Calculated properties

compound & symmetry & case & theory & remark & result & observed \\
\hline
Al7InN4P4 & Cm & +2% biaxial strain in the (010) plane & PBE & - & volume 16 Å³ per atom & - \\
Cd5SSe5Zn & Cm & -1.2% uniaxial deformation along [010] & Stillinger-Weber (force field) & - & volume 26 Å³ per atom & - \\
Hg2SSe & Cm & -1.2% biaxial strain in the (001) plane & LDA & - & volume 26 Å³ per atom & - \\
ordered In0.75Ga0.25S & P3m1 & - & PET-OMat-S+D3(BJ) (machine-learned potential) & - & lowest ω_opt(Γ) (< 0 if imaginary) 22.27 cm^-1 & - \\
Si clathrate VIII & - & - & GFN1-xTB (tight binding) & - & volume 24 Å³ per atom & Si (Fd-3m): volume 20.02 Å³/atom (298 K, diffraction) \\
w-AlN & - & - & PBEsol & - & mh* (harmonic average over directions) 0.645 m0 & - \\
Mo2Se8TaW & P3m1 & under biaxial strain of -2% in the (0001) plane & PBE+D3(BJ) & - & volume 20 Å³ per atom & - \\
CuTa & R-3m & - & PET-OMat-S (machine-learned potential) & - & bulk elastic modulus 164 GPa & - \\
ordered In0.5Ga0.5AlS3 & R3 & - & MACE-MPA-0 (machine-learned potential) & - & Hill shear modulus 30.33 GPa; E_VRH 81.41 GPa; elastic constant C11 139.2 GPa; elastic constant C12 75.00 GPa; elastic constant C13 50.81 GPa; elastic constant C33 143.3 GPa & - \\
Ga3Se2Te & Cm & - & MACE-MPA-0+D3(BJ) (machine-learned potential) & - & lowest ω_opt(Γ) (< 0 if imaginary) 49.09 cm^-1 & - \\
ordered PtNiGe0.5Si1.5 & Pm & - & PET-OMat-S (machine-learned potential) & without LO-TO splitting & highest phonon wavenumber at q = 0 (without LO–TO splitting) 416 cm^-1 & - \\
Ga2InO6Sc & R3 & - & GW (G0W0@PBE) & - & calculated VBM–CBM gap 4.4 eV & - \\
ordered Al0.5In0.5N & Cm & under biaxial strain of +0.75% in the (001) plane & PBEsol & - & effective mass of electrons 0.16 m0 & - \\
CuHgO2 & P3m1 & - & MACE-MPA-0 (machine-learned potential) & - & formation enthalpy -0.4 eV per atom & - \\
Au & Fm-3m & - & PBEsol & doubtful & bulk elastic modulus 176 GPa & bulk modulus 167 GPa (fcc, 298 K) \\
CuFeOS & P4/nmm & - & rev-vdW-DF2 & - & volume 14 Å³ per atom & volume 15.78 Å³/atom (296 K, diffraction) \\